Computed values

We ran PBEsol on NiPd₅Si₃ (I4̄m2) (remark: without LO-TO splitting) and found that its ω_max(Γ) is 364 1/cm. We ran PBEsol on Sr₆IrO (P3̄1m) (remark: without LO-TO splitting) and found that its ω_max(Γ) is 213 1/cm. When fcc Ar (Fm-3m) is calculated with sX-LDA (remark: doubtful), the directional harmonic mean hole mass ⟨1/m_h*⟩⁻¹ is 3.750 m0. When Hf₃B₂N (P3̄m1) (-1.2% [0001] uniaxial strain) is calculated with HSE06, the volume per atom is 13 Å³ per atom. When RhCo3Ni2 (Amm2) is calculated with SevenNet-0 (machine-learned potential), the lowest zone-center optical phonon frequency (negative if imaginary) is 93.82 1/cm. When Au₂HgSnS₂Te₂ (Fmm2) is calculated with PBEsol+D3(BJ), the electronic DOS in a window of about ±0.2 eV centered on the Fermi energy is 0.149 states/eV per atom. We ran LDA on MgZrPd2 (Fm-3m) and found that its elastic stiffness coefficient c44 is 54.51 GPa, its Poisson's ratio from the Hill-averaged bulk and shear moduli is 0.375, its longitudinal wave velocity of the polycrystalline aggregate is 4.930 km s⁻¹, its polycrystalline transverse sound velocity is 2.204 km s⁻¹ and its θ_D^el is 290.5 K. When Sn₂Ta₂O₇ (C2/m) ((001) plane strained biaxially by +2%) is calculated with TM, the calculated minimum vertical band gap is 1.995 eV. We ran PBEsol on TiZr₃Co₄ (Pmmm) and found that its electronic DOS in a window of about ±0.2 eV centered on the Fermi energy is 1.116 states/eV per atom. When WV₄ (I4/m) ((001) plane strained biaxially by +2%) is calculated with HSE06, the electronic DOS in a window of about ±0.2 eV centered on the Fermi energy is 1.047 states/eV per atom. When In₂Ga₂AsSb₃ (R3̄m) is calculated with LDA, the volume per atom is 24 Å³ per atom. We ran DD-RSH-CAM on LiTiRhPb (F4̄3m) (with the lattice vectors of LiZrRhPb) and found that its calculated band-gap energy is 1.1 eV. When Rb₂SnSb₂ (Ibam) is calculated with HSE06, the length of lattice vector a is 7.831 Å, the unit-cell edge length b is 14.95 Å, the cell length c is 7.522 Å, the crystal density is 4.021 g/cm3 and the average nearest-neighbor distance is 3.216 Å. When VNi₂Ga (P4/mmm) is calculated with PBEsol, the elastic stiffness coefficient c13 is 180.1 GPa, the elastic stiffness coefficient c33 is 246.8 GPa, the elastic stiffness coefficient c44 is 127.7 GPa, the Poisson's ratio from the Hill-averaged bulk and shear moduli is 0.332, the longitudinal wave velocity of the polycrystalline aggregate is 5.953 km s⁻¹ and the polycrystalline transverse sound velocity is 2.988 km s⁻¹. Measurements on PbO2 (Pbcn) find a volume of 13.49 Å³/atom (diffraction). We ran SevenNet-0 (machine-learned potential) on α-plumbic oxide (Pbcn) and found that its volume per atom is 14 Å³ per atom. We ran PET-MAD-S 1.6 (machine-learned potential) on MgCd₂ZnTe₄ (P4̄2m) and found that its bulk modulus is 40 GPa.